Calculated properties

## Ba4MgIn (P4/mmm)
r2SCAN results
lattice constant a: 4.347 Å
lattice constant c: 15.63 Å
density: 3.871 g/cm³
mean distance to the nearest neighbour: 3.693 Å

## Ag₄Pd₅ (I4/mmm)
r2SCAN results
lattice constant a: 8.497 Å
lattice constant c: 3.953 Å
density: 11.21 g/cm³
mean distance to the nearest neighbour: 2.799 Å
mean distance from Pd to its 12 nearest neighbours: 2.813 Å

## InZrMg₂ (C2/m)
r2SCAN results
lattice constant a: 6.154 Å
lattice constant b: 6.153 Å
lattice constant c: 4.524 Å
density: 4.937 g/cm³
mean distance to the nearest neighbour: 3.076 Å
mean distance from Zr to its 12 nearest neighbours: 3.118 Å

## In₃PtLa (I4mm)
r2SCAN results
remark: doubtful
lattice constant a: 4.542 Å
lattice constant c: 12.04 Å
longest distance from In to its first shell of neighbours: 3.212 Å

## NiPtSi (P3m1), under uniaxial strain of +3.6% in the [11̄00] direction
r2SCAN results
lattice constant a: 3.948 Å
lattice constant c: 6.168 Å
density: 11.52 g/cm³
mean distance to the nearest neighbour: 2.316 Å
shortest distance from Pt to its first shell of neighbours: 2.381 Å
longest distance from Pt to its first shell of neighbours: 2.857 Å

## ScInN2 (R-3m)
r2SCAN results
lattice constant a: 3.265 Å
lattice constant c: 15.69 Å
density: 6.457 g/cm³
mean distance to the nearest neighbour: 2.278 Å
shortest distance from N to its first shell of neighbours: 2.262 Å
longest distance from N to its first shell of neighbours: 2.328 Å

## SrScCuTe3 (P21/m)
r2SCAN results
lattice constant a: 8.848 Å
lattice constant b: 4.251 Å
lattice constant c: 9.592 Å
density: 5.511 g/cm³
mean distance to the nearest neighbour: 2.860 Å
β of the conventional cell: 104.8 °

## LaYC4 (Cmmm)
PBEsol results
lattice constant a: 5.341 Å
lattice constant b: 6.352 Å
lattice constant c: 5.328 Å
density: 5.068 g/cm³
mean distance to the nearest neighbour: 1.707 Å

## CrB-type YGe, biaxially strained by -1.6% in the (001) plane
r2SCAN results
lattice constant a: 4.212 Å
lattice constant b: 10.56 Å
lattice constant c: 3.998 Å
density: 6.032 g/cm³
mean distance to the nearest neighbour: 2.805 Å
shortest distance from Ge to its first shell of neighbours: 2.688 Å
measured: YGe (Cmcm): a = 4.262, b = 10.694, c = 3.941 Å (powder, diffraction, on the paper's own axes)

## Zn₃CdSeTe₃ (Amm2), biaxially strained by +0.5% in the (010) plane
r2SCAN results
lattice constant a: 4.353 Å
lattice constant b: 8.598 Å
lattice constant c: 12.31 Å
density: 5.553 g/cm³
mean distance to the nearest neighbour: 2.583 Å
shortest distance from Cd to its first shell of neighbours: 2.670 Å

## Sc2InN3 (P-3m1), -0.5% uniaxial strain along [0001]
r2SCAN results
lattice constant a: 3.243 Å
lattice constant c: 7.799 Å
density: 5.769 g/cm³
mean distance to the nearest neighbour: 2.264 Å
shortest distance from In to its first shell of neighbours: 2.316 Å
longest distance from In to its first shell of neighbours: 2.316 Å

## CdSiP₂ (I4̄2d)
r2SCAN results
lattice constant a: 5.693 Å
lattice constant c: 10.47 Å
density: 3.962 g/cm³
mean distance to the nearest neighbour: 2.332 Å
shortest distance from Cd to its first shell of neighbours: 2.569 Å
longest distance from Cd to its first shell of neighbours: 2.569 Å
measured: a = 5.678, c = 10.423 Å (tetragonal), density = 4 g/cm³ (chalcopyrite)

## InGaAl2N4 (P-42m), +2% biaxial strain in the (001) plane
r2SCAN results
lattice constant a: 4.649 Å
lattice constant c: 4.450 Å
density: 5.084 g/cm³
mean distance to the nearest neighbour: 1.956 Å
shortest distance from In to its first shell of neighbours: 2.126 Å
longest distance from In to its first shell of neighbours: 2.126 Å

## V4W (R-3m), at 12 GPa
r2SCAN results
lattice constant a: 4.201 Å
lattice constant c: 12.85 Å
density: 9.830 g/cm³
mean distance to the nearest neighbour: 2.543 Å
mean distance from the W site to its 8 nearest neighbours: 2.572 Å

## MgZnO2 (Pmmn)
r2SCAN results
lattice constant a: 3.003 Å
lattice constant b: 4.232 Å
lattice constant c: 5.989 Å
density: 5.310 g/cm³
mean distance to the nearest neighbour: 2.100 Å

## CuFr₅O₂Te (P4/mmm)
HSE06 results
lattice constant a: 6.108 Å
lattice constant c: 9.731 Å
density: 6.122 g/cm³
mean distance to the nearest neighbour: 2.760 Å
shortest distance from Cu to its first shell of neighbours: 1.799 Å
longest distance from Cu to its first shell of neighbours: 1.799 Å